formula  space group  case  method  remark  highest-frequency Γ mode without LO–TO splitting [1/cm]  measured
anatase TiO2  -  +3% biaxial strain in the (001) plane  GFN1-xTB (tight binding)  without LO-TO splitting  478  unstrained TiO2 (anatase, I41/amd): highest zone-centre phonon 639 cm⁻¹ (powder, Raman)
Ge2SSe  Pmmn  -  MACE-MPA-0 (machine-learned potential)  without LO-TO splitting  227  -
CuSnO2  -  sheet, +1.6% biaxial strain in its plane  RPBE  without LO-TO splitting  458  -
zinc-blende GaP  -  -  PBEsol+D3(BJ)  without LO-TO splitting  373  highest zone-centre phonon 364.2 cm⁻¹ (far-infrared ellipsometry)